zincblende cadmium sulfide (space group F-43m, No. 216) was studied in PBE+D3(BJ), where its formation energy from the elements equals -0.7 eV/atom. When it is measured, the formation enthalpy is -148 kJ/mol (give or take 0.022, at 298 K, by oxide melt solution calorimetry).
Li3AsO4 (lithium arsenate) (space group I4/mmm, No. 139) was studied in PBE+rVV10L (remark: doubtful: it includes the strain energy of another functional's geometry), where its formation energy from the elements equals -1.8 eV/atom. When Li3AsO4 (Pmn21) is measured, the formation enthalpy is -1702 kJ/mol, or -2.205 eV/atom (298 K, Barin's thermochemical tables).
WTiMo2S8 (space group P-6m2) was studied in LDA (remark: doubtful: it includes the strain energy of another functional's geometry), where its formation energy from the elements equals -1.1 eV/atom.
Within SevenNet-l3i5 (machine-learned potential), LaTi2BiO6 (space group R32, No. 155) is found to have a formation energy from the elements of -2.6 eV/atom.
InAlO3 (space group Pm-3m) was studied in SevenNet-l3i5 (machine-learned potential), where its formation energy from the elements equals -1.8 eV/atom.
Within PET-OMat-S (machine-learned potential), TiNiGe2Si2 (space group C2, No. 5) is found to have a formation energy from the elements of -0.1 eV/atom.
SrPbTi2O6 (space group P4/mmm, No. 123) was studied in PBE (remark: doubtful: it includes the strain energy of another functional's geometry), where its formation energy from the elements equals -2.7 eV/atom.
Co3IrSi4 (space group R3, No. 146) was studied in WC (remark: doubtful: it includes the strain energy of another functional's geometry), where its formation energy from the elements equals -0.6 eV/atom.
Within PBE, Co2CuAl (space group P4/mmm, No. 123) is found to have a formation energy from the elements of -0.1 eV/atom.
Within PW91, AuAg3Sn4 (space group P2/m, No. 10) is found to have a formation energy from the elements of 0.0 eV/atom.
Within PBE, CuAl2B6 (space group R-3m, No. 166) is found to have a formation energy from the elements of 0.0 eV/atom.
Within PET-OMAD-S (machine-learned potential), La2AgPbSb4 (space group P-4m2, No. 115) is found to have a formation energy from the elements of -0.6 eV/atom.
Within LDA, In2S3 (indium sulfide) (space group Cc, No. 9) (remark: doubtful: it includes the strain energy of another functional's geometry) is found to have a formation energy from the elements of -0.6 eV/atom. As measured, In2S3 (SOL-A) has a formation enthalpy of -85 kcal/mol, or -0.737 eV/atom (298 K).
fluorite calcium fluoride was studied in r²SCAN (remark: doubtful: it includes the strain energy of another functional's geometry), where its formation energy from the elements equals -4.2 eV/atom. Experimentally, it has a formation enthalpy of -1214 kJ/mol (fluorite, 298 K).
Fe4Co3Mn (space group P4/mmm, No. 123) was studied in PBE (remark: doubtful: it includes the strain energy of another functional's geometry), where its formation energy from the elements equals 0.0 eV/atom.
Within SevenNet-l3i5 (machine-learned potential), ScPb2BiO6 (space group Fm-3m) is found to have a formation energy from the elements of -1.6 eV/atom.
Within PBE+rVV10L, WCr2B3 (space group C2/m, No. 12) (remark: doubtful: it includes the strain energy of another functional's geometry) is found to have a formation energy from the elements of -0.5 eV/atom.
Within PBEsol, ScInAl2N4 (space group Imma, No. 74) (Imma chemical order, 62% hetero-pairs) is found to have a formation energy from the elements of -1.0 eV/atom.
InGaS3 (space group R3c, No. 161) was studied in PBEsol (remark: doubtful: it includes the strain energy of another functional's geometry), where its formation energy from the elements equals -0.5 eV/atom.
Within r²SCAN, GaAlBN3 (space group P3m1) is found to have a formation energy from the elements of -0.9 eV/atom.
Within r²SCAN, InGa2Al3P6 (space group P31m, No. 157) is found to have a formation energy from the elements of -0.6 eV/atom.
SmMn6Ge6 (space group P6/mmm, No. 191) was studied in PBE, where its formation energy from the elements equals -0.3 eV/atom.
Within PBE+D3(BJ), Cs3Cl2Br (space group P-6m2) is found to have a formation energy from the elements of -2.3 eV/atom.
In6AlP5As2 (space group R3m, No. 160) was studied in rVV10, where its formation energy from the elements equals -0.2 eV/atom.
Within PBE, TaPBr (space group P-3m1, No. 164) (remark: doubtful: it includes the strain energy of another functional's geometry) is found to have a formation energy from the elements of -0.5 eV/atom.
Within PBE, Li6Hf2O7 (space group C2/c, No. 15) is found to have a formation energy from the elements of -2.7 eV/atom.
Within PBEsol, Co2PGe (space group P-6m2, No. 187) is found to have a formation energy from the elements of -0.4 eV/atom.
Within PBE, SrCaPt10 (space group P6/mmm, No. 191) is found to have a formation energy from the elements of -0.5 eV/atom.
Mn20Ni3C6 (space group R3m, No. 160) was studied in PBE, where its formation energy from the elements equals 0.0 eV/atom.
Within PBE+U, grattarolaite (Fe3PO7) is found to have a formation energy from the elements of -2.0 eV/atom.
Within PET-OMAD-S (machine-learned potential), Nb2CS MAX phase is found to have a formation energy from the elements of -0.9 eV/atom.
InGa3Sb4 (space group Pm, No. 6) was studied in PBE, where its formation energy from the elements equals -0.1 eV/atom.